DFT (PBE) predicts that Au substituting for Zn in Zn2SiO4 in I-42d (1 in 8) has a lattice constant a of 7.232 Å, a lattice constant c of 6.472 Å, a mean distance from the doped site to its 4 nearest neighbours of 2.253 Å and a change in volume per atom of 2.269 %. DFT (PBEsol) gives P_O (site 1 of 3) in KLaTa₂O₆ in Cmmm (1 out of 18) a lattice constant a of 5.680 Å, a lattice constant b of 5.690 Å, a lattice constant c of 8.344 Å, a mean distance from the doped site to its 2 nearest neighbours of 2.245 Å and a change in volume per atom of 4.208 %. DFT (PBEsol) gives B_Si in α-quartz silica in P3₂21 (1 out of 9) a lattice constant a of 4.909 Å, a lattice constant c of 5.359 Å, a mean distance from the doped site to its 4 nearest neighbours of 1.466 Å and a change in volume per atom of -3.715 %. DFT (PBEsol) predicts that As_Se in LiGaSSe in Pmn2₁ (x_As = 12.5%) has a lattice constant a of 3.802 Å, a lattice constant b of 8.339 Å, a lattice constant c of 5.473 Å, a mean distance from the doped site to its 4 nearest neighbours of 2.477 Å and a change in volume per atom of -0.065 %. DFT (PBE) predicts that rhombohedral bismuth has a lattice constant a of 4.582 Å, a lattice constant c of 12.16 Å, a density of 9.412 g/cm³, a mean distance to the nearest neighbour of 3.107 Å and a shortest distance between two atoms of 3.107 Å. As measured, Bi (R-3m) has a = 4.546, c = 11.862 Å (rhombohedral layered (hexagonal setting), single crystal, 300 K, X-ray diffraction) and a density of 9.8 g/cm³ (rhombohedral, 298 K). DFT (PBE) gives Ag substituting for Si (site 2 of 2) in GeSi3O8 in Cmmm (1 in 6) a lattice constant a of 6.156 Å, a lattice constant b of 6.292 Å, a lattice constant c of 5.563 Å, a mean distance from the doped site to its 6 nearest neighbours of 2.012 Å and a change in volume per atom of 7.001 %. PBE+D3(BJ) predicts that MgPb₃I₈ in P2/m has a lattice constant a of 6.931 Å, a lattice constant b of 4.405 Å and a lattice constant c of 15.64 Å. DFT (PBEsol) predicts that Ge_Si in titanium monosilicide in Cmmm (x_Ge = 25%) has a lattice constant a of 3.618 Å, a lattice constant b of 4.229 Å, a lattice constant c of 3.787 Å, a mean distance from the doped site to its 12 nearest neighbours of 2.747 Å and a change in volume per atom of 2.555 %. DFT (PBEsol) predicts that AlInGa₄P₄As₂ in Cm has a lattice constant a of 6.838 Å, a lattice constant b of 11.86 Å and a lattice constant c of 6.837 Å. PBE+D3(BJ) predicts that aluminum oxyfluoride in Pmmn has a lattice constant a of 2.865 Å, a lattice constant b of 3.674 Å, a lattice constant c of 5.721 Å, a density of 3.418 g/cm³, a mean distance to the nearest neighbour of 1.857 Å and a mean spacing of the layers of 5.721 Å. rev-vdW-DF2 gives Ga_Mg (site 1 of 2) in Mg₂CdSnO₄ in Pm (1 out of 8) a lattice constant a of 3.541 Å, a lattice constant b of 3.996 Å, a lattice constant c of 7.483 Å, a mean distance from the doped site to its 5 nearest neighbours of 1.976 Å and a change in volume per atom of 1.604 %. DFT (PBEsol) predicts that Se_I in potassium iodide in Immm ((110)-oriented, in-plane biaxial strain of -2.25%, 1 of 16 sites doped) has a lattice constant a of 4.849 Å, a lattice constant b of 5.021 Å, a lattice constant c of 6.857 Å, a mean distance from the doped site to its 6 nearest neighbours of 3.399 Å and a change in volume per atom of -0.092 %. DFT (PBEsol) predicts that Y_Nb (site 3 of 3) in NbSiC₂ in P3m1 (1 out of 9) has a lattice constant a of 3.225 Å, a lattice constant c of 16.48 Å, a mean distance from the doped site to its 4 nearest neighbours of 2.307 Å and a change in volume per atom of 1.956 %. DFT (PBE) gives a nanosheet of SnSSe a lattice constant a of 3.789 Å, a lattice constant b of 6.545 Å and a height between the outermost atoms of 3.254 Å. DFT (PBEsol) gives Ga_Zn (site 3 of 5) in 15R-zinc sulfide (x_Ga = 20%) a lattice constant a of 3.882 Å, a mean distance from the doped site to its 4 nearest neighbours of 2.362 Å and a change in volume per atom of 4.057 %. DFT (PBEsol) predicts that beta-Sn3N4 in P63/m has a lattice constant a of 8.831 Å, a lattice constant c of 3.436 Å, a density of 5.898 g/cm³, a mean distance to the nearest neighbour of 2.030 Å and a shortest distance between two atoms of 2.025 Å. In experiments on Sn3N4 (γ, spinel, Fd-3m), the density is 7.42 g/cm³. DFT (PBE) gives zinc-blende gallium nitride in F4̄3m a lattice constant a of 4.550 Å, a density of 5.904 g/cm³, a mean distance to the nearest neighbour of 1.970 Å and a mean distance from Ga to its 4 nearest neighbours of 1.970 Å. Experimentally, it has a = 4.52 Å (β) and a density of 6.095 g/cm³ (zincblende). DFT (PBE) predicts that P_N (site 2 of 2) in TaMoN₂ in P3̄m1 (x_P = 12.5%) has a lattice constant a of 5.938 Å, a lattice constant c of 5.862 Å, a mean distance from the doped site to its 6 nearest neighbours of 2.364 Å and a change in volume per atom of 6.642 %. PBE+D3(BJ) gives NbMoSe4 in P-3m1 a lattice constant a of 3.348 Å and a lattice constant c of 25.25 Å. DFT (PBE) gives N_O in cuprite cuprous oxide (x_N = 12.5%) a lattice constant a of 4.300 Å, a mean distance from the doped site to its 4 nearest neighbours of 1.818 Å and a change in volume per atom of -0.621 %. DFT (PBEsol) gives Sn_In in A15 Nb₃In (1 out of 8) a lattice constant a of 5.257 Å, a mean distance from the doped site to its 12 nearest neighbours of 2.930 Å and a change in volume per atom of 0.005 %. DFT (PBEsol) predicts that In substituting for Sn (site 1 of 2) in SnGeSiN4 in Pm (1 in 4) has a lattice constant a of 8.002 Å, a lattice constant b of 3.113 Å, a lattice constant c of 8.056 Å, a mean distance from the doped site to its 4 nearest neighbours of 2.063 Å and a change in volume per atom of -0.208 %. DFT (PBEsol) predicts that LuScFe₄O₈ in C2/m (remark: not the ground state) has a lattice constant a of 16.62 Å, a lattice constant b of 3.380 Å and a lattice constant c of 5.844 Å. DFT (PBEsol) predicts that Pb_Li in cubic cesium lithium molybdate (1 out of 4) has a lattice constant a of 8.791 Å, a mean distance from the doped site to its 4 nearest neighbours of 2.315 Å and a change in volume per atom of 14.39 %.